We ran PBEsol on SrBi2TiO6 in R3 and found that its mean atomic volume is 14.7 Å³/atom.

When CaCu2O3 in Cmmm is calculated with r2SCAN, the mean atomic volume is 11.8 Å³/atom.

We ran EAM (force field) on Zr4PdNi in I422 and found that its mean atomic volume is 19.7 Å³/atom.

When Ti4RuAu in P4/mmm (+1.2% axial strain in the [001] direction) is calculated with PET-OMat-S (machine-learned potential), the mean atomic volume is 16.4 Å³/atom.

We ran HSE03 on FePb4 in P4/mcc (remark: doubtful) and found that its mean atomic volume is 27.6 Å³/atom.

When Ti2SiBiTe2 in P-4m2 is calculated with rVV10, the mean atomic volume is 22.4 Å³/atom.

We ran PBEsol on PdGaSn in R3m and found that its mean atomic volume is 18.6 Å³/atom.

When VMn2Ge in P4/mmm is calculated with MACE-MPA-0 (machine-learned potential), the mean atomic volume is 12.3 Å³/atom.

When C4Cl6Ge2O4Ru in P2_1/c (under 1 GPa) is calculated with r²SCAN+D3(BJ), the mean atomic volume is 20.0 Å³/atom. In the lab, C4Cl6Ge2O4Ru (P21/c) at ambient pressure shows a volume of 22.58 Å³/atom (diffraction).

When Li3Cu3P2S8 in P1 is calculated with r2SCAN, the mean atomic volume is 18.2 Å³/atom.

We ran PBEsol on Ca3SiO in Imma (+1% axial strain in the [010] direction) and found that its mean atomic volume is 20.5 Å³/atom. In the lab, unstrained Ca3SiO (Pnma) shows a volume of 20.98 Å³/atom (diffraction).

When Pd2BiSbAs2 in P2_1 is calculated with PBEsol, the mean atomic volume is 20.7 Å³/atom.

When Cu2CdGeS2Te2 in Ama2 is calculated with PBEsol, the mean atomic volume is 23.5 Å³/atom.

We ran PET-OMat-S (machine-learned potential) on Ta2IrNi8 in C2/m and found that its mean atomic volume is 12.3 Å³/atom.

When ordered AuGaSe1.75Te0.25 in P3m1 is calculated with r²SCAN+D3(BJ), the mean atomic volume is 25.7 Å³/atom.

We ran PBEsol on Sr3MoO6 in P2_1/c (biaxially strained by -1% in the (100) plane) and found that its mean atomic volume is 14.4 Å³/atom.